DFT (r2SCAN) run on Ca3Ce2TiAs6 (C2/m, #12) finished: energy of formation = -1.4 eV per atom
r²SCAN+rVV10 run on LiCd2GaSe4 (I-4, #82) finished: energy of formation = -0.9 eV per atom
DFT (r2SCAN) run on YbBO2(OH) (P2_1/c, #14) finished: energy of formation = -2.5 eV per atom
r²SCAN+rVV10 run on Tl2Ca3Cl8 (C2/m, #12) finished: energy of formation = -2.3 eV per atom
DFT (r2SCAN) run on YNi2Zn5 (Immm, #71) finished: energy of formation = -0.3 eV per atom
r²SCAN+rVV10 run on AgIn3Bi (P2_1/m, #11) finished: energy of formation = 0.0 eV per atom
DFT (r2SCAN) run on Sr4RhAg3 (Pmm2, #25) finished: energy of formation = -0.3 eV per atom
DFT (r2SCAN) run on Pu2C3-type lutetium sesquicarbide (I-43d, #220) finished: energy of formation = -0.4 eV per atom
r²SCAN+U run on K2MnVCl6 (P2_1/c, #14) finished: energy of formation = -1.9 eV per atom
DFT (r2SCAN) run on MgRhPt6 (P4/mmm, #123) finished: energy of formation = -0.3 eV per atom
DFT (r2SCAN) run on CrB-type ZrAl finished: energy of formation = -0.5 eV per atom [experiment: formation enthalpy = -106 kJ/mol (Knudsen effusion)]
r²SCAN+rVV10 run on CoTa2S5 (Cmcm, #63) finished: energy of formation = -1.0 eV per atom